triclinic Fe2Li2MoO5 [P-1] by r2SCAN+U -> magnetic moment 0.00 μB/atom
CoCrO4 [I-4], transition: Néel by r2SCAN linear response, Monte Carlo -> Néel temperature by linear response 38 K [observed: CoCrO4 (phase not stated): Néel temperature 14 K]
orthorhombic sodium thiocyanate [Pnma] by PBE -> formation energy -0.35 eV/atom [observed: formation enthalpy -175 kJ/mol (298 K)]
elpasolite Cs2F6LuNa by DD-r2SCANH with spin-orbit coupling -> excess of the least direct gap over the band gap by DD-r2SCANH 0.00 eV
cubic CuFeTi2 [Fm-3m] by PBE -> magnetic moment 0.00 μB/atom
RbAgHfTe3 [Cmcm] by PBE -> magnetic moment 0.00 μB/atom
orthorhombic calcium sulfate [Cmcm], spin polarization neglected by PBE -> volume 13.3 Å³/atom [observed: CaSO4 (Cmcm): volume 12.73 Å³/atom (diffraction)]
tetragonal BGaN2 [I-42d] by PBE -> shear modulus 182 GPa, Young's modulus 440 GPa